compound & space group & case & measured & theory & remark & result \\
\hline
Cd2HgSeTe2 & P3m1 & +1.5% biaxial strain in the (0001) plane & - & PET-MAD-S 1.6 (machine-learned potential) & - & average volume per atom 33.9 Å^3/atom \\
ordered Zr0.5Ti0.5Cu & Amm2 & -1.6% biaxial strain in the (100) plane & - & PET-OMAD-S (machine-learned potential) & - & average volume per atom 15.2 Å^3/atom \\
ordered In0.5Al0.5N & Cm & -3% uniaxial strain along [100] & - & RPBE & - & average electron effective mass 0.15 m_e \\
FeNiPdPt & Pmmm & -3.6% biaxial strain in the (010) plane & - & DFT (PBE) & - & total magnetic moment per atom 1.16 μB/atom \\
Cd4HgMg3Se8 & Pm & -1% biaxial strain in the (010) plane & - & SevenNet-0 (machine-learned potential) & - & strain energy E_s 1.103 meV/atom; average in-plane normal stress (+ tensile, − compressive) -0.603 GPa \\
aluminium nitride & F-43m & -2% biaxial strain in the (111) plane & - & WC & - & average electron effective mass 0.36 m_e \\
monoclinic B3Ni4 & - & +2% biaxial strain in the (001) plane & - & DFT (PBE) & - & calculated band gap 0.00 eV \\
cinnabar (mercury(II) sulfide) & - & -2% biaxial strain in the (0001) plane & - & PBE+D3(BJ) & - & lowest Γ-point phonon frequency excluding acoustic modes (imaginary reported as negative) 33.14 cm-1 \\
ordered Hf0.375Ti0.625N & Pmmm & +1.6% uniaxial strain along [100] & - & DFT (PBE) & - & maximum first-shell Hf–neighbour separation r_max 2.225 Å; mean strain normal to the load axis -0.251 % \\
NbSe4Sn & P2/m & - & - & DFT-LDA & - & mean density of states in a window of roughly ±0.2 eV centred on E_F 0.488 states/eV per atom \\
C5Hf8 & R-3m & -1% biaxial strain in the (0001) plane & - & SevenNet-0 (machine-learned potential) & - & average volume per atom 15.1 Å^3/atom \\
defect chalcopyrite Al2CdTe4 & - & - & - & DFT (PBE) & - & average volume per atom 33.7 Å^3/atom \\
C2HfSi & P3m1 & - & - & HSE06 hybrid DFT & - & calculated band gap 0.98 eV \\
vanadium(IV) sulfide & - & nanosheet & - & HSE06 hybrid DFT & - & highest spin magnetic moment among all atomic sites 1.134 μ_B \\
AgBrINa & R3m & - & - & MACE-MPA-0 (machine-learned potential) & - & ΔE_f -0.96 eV per atom \\
MgCrO4 & Cmcm & - & - & optB88-vdW & - & calculated smallest direct gap 2.478 eV \\
cadmium monosulfide & P63mc & - & CdS (F-43m): volume = 24.81 Å³/atom (diffraction) & DFT-LDA & - & average volume per atom 24.1 Å^3/atom \\
moissanite-6H (carborundum) & - & started as P63mc & - & Vashishta (force field) & - & relative total energy (R3m phase taken as zero) -0.58 meV/atom \\
HfN & P63/mmc & - & - & MACE-MPA-0 (machine-learned potential) & without LO-TO splitting & highest optical phonon frequency at Γ 334 cm-1 \\
Ge2Bi2STe4 & Cm & - & - & PET-OMAD-S (machine-learned potential) & - & lowest Γ-point phonon frequency excluding acoustic modes (imaginary reported as negative) -152.2 cm-1 \\
SSeV & P-3m1 & - & - & PBE+D3(BJ) & - & density 4.979 g cm⁻³; avg. NN distance r_NN 2.389 Å; unit-cell parameter a 3.218 Å; lattice parameter c 12.05 Å; mean V-site bond distance (CN = 6) 2.415 Å \\
MoO8TaV & Cm & at 5 GPa & - & r2SCAN meta-GGA & - & average volume per atom 13.0 Å^3/atom \\
Ba2Cl2CsP & P-6m2 & - & - & SevenNet-l3i5 (machine-learned potential) & - & average volume per atom 39.0 Å^3/atom \\
InGaPSb & R3m & -1.5% biaxial strain in the (0001) plane, other dimensions held & - & DFT (PBE) & - & calculated band gap 0.00 eV \\
AlCoCuTa & P4mm & - & - & r2SCAN meta-GGA & - & mean density of states in a window of roughly ±0.2 eV centred on E_F 0.581 states/eV per atom \\
magnesium germanium diphosphide & Pna21 & - & MgGeP2 (sphalerite, F-43m): band gap = 2.0 eV & BLYP+D3 & - & calculated smallest direct gap 1.610 eV \\
Au2CrO4Sc & P-3m1 & - & - & DFT (PBE) & doubtful & hole eff. mass (directional harmonic avg.) 1.360 m_e \\
Mo7Rh & Amm2 & - & - & MACE-MPA-0 (machine-learned potential) & - & lowest Γ-point phonon frequency excluding acoustic modes (imaginary reported as negative) -95.79 cm-1 \\
hexagonal vanadium disilicide & - & -1.5% biaxial strain in the (10-10) plane & - & r2SCAN meta-GGA & - & mean density of states in a window of roughly ±0.2 eV centred on E_F 0.520 states/eV per atom; strain energy E_s 8.972 meV/atom; average in-plane normal stress (+ tensile, − compressive) -7.958 GPa \\
NiCuZn2 & Pmmm & -1.2% biaxial strain in the (010) plane & - & vdW-DF-cx & - & lowest Γ-point phonon frequency excluding acoustic modes (imaginary reported as negative) 108.0 cm-1 \\
Au7InO4 & C2/m & +3% biaxial strain in the (100) plane & - & TPSS & - & calculated band gap 0.52 eV \\
Zn4TeSe3 & P-43m & at 2 GPa & - & DFT (PBE) & doubtful & low-frequency dielectric constant 10.9 \\